Calculated properties

Formula  Symmetry  Case  expt.  Theory  Volume per atom [Å3/atom]
MgSn2O5  Cc  no spin  -  r2SCAN+U+rVV10  12
monoclinic GaSiAsO5  P21/c  -  -  r2SCAN+rVV10  14
Y2GeTe4  Cm  -  -  r2SCAN+rVV10  32
Mg2ZnP2  P3m1  -  -  LAK  18
orthorhombic TbMo2Fe10  Immm  -  -  DFT-PBEsol  13
Be3WN4  Pmc21  -  -  DFT-r2SCAN  9
monoclinic SiO2  C2/m  -  volume = 19.54 Å³/atom (240 K, diffraction)  r2SCAN+rVV10  18
Al5BiP4  P1  no spin  -  r2SCAN+rVV10  22